How well do first-principles methods describe C6H10Cl2N2 (C2/c)?

Volume. In the lab it is 10.42 Å³/atom (100 K, diffraction). Calculations give 10.09 Å³/atom with r2SCAN+rVV10.